Ca2CoSi2O7 (P-421m): theory against experiment

Volume
- calculated, DFT-HSE06: 12.88 Å³/atom
- calculated, r2SCAN+U: 12.79 Å³/atom
- calculated, DFT-r2SCAN: 12.73 Å³/atom
- calculated, PBE+U: 13.16 Å³/atom
- expt.: 12.89 Å³/atom (297 K, diffraction)

Lattice constant a
- calculated, DFT-r2SCAN: 7.816 Å
- calculated, PBE+U: 7.898 Å
- expt.: 7.842 Å (diffraction)
- expt.: 7.826 Å (diffraction)
- expt.: 7.844 Å (297 K, diffraction)

Static dielectric constant
- calculated, r2SCAN+U and HSE06: 11.2
- calculated, r2SCAN+U, with HSE06's ε∞: 11.2
- expt.: 9 (along c, two-terminal capacitance at 1 MHz)

Néel temperature
- calculated, r2SCAN+U: 6.7 K
- expt.: 6 K
- expt.: 5.7 K

Lattice constant c
- calculated, DFT-r2SCAN: 5.002 Å
- calculated, PBE+U: 5.064 Å
- expt.: 5.025 Å (diffraction)
- expt.: 5.027 Å (297 K, diffraction)